DFT results

At the optB86b-vdW level, rock-salt europium monosulfide (Fm3̄m, No. 225) (remark: without LO-TO splitting) shows an ω_max(Γ) of 214 1/cm. When it is measured, the zone-centre TO phonon is 178 cm⁻¹ (300 K).

At the B3LYP level, KInTe₂O₆ (Pnma, No. 62) shows a mean atomic volume of 17.6 Å^3/atom. When KInTe2O6 (Pnma) is measured, the volume is 16.01 Å³/atom (298 K, diffraction).